delafossite copper aluminum oxide [R-3m], at 4 GPa by vdW-DF → atomic volume 10.3 Å3/atom [experiment: CuAlO2 (R-3m) at ambient pressure: volume = 10.04 Å³/atom (diffraction)]
Hf2ZrNbN4 [I-4m2] by RPBE → atomic volume 11.8 Å3/atom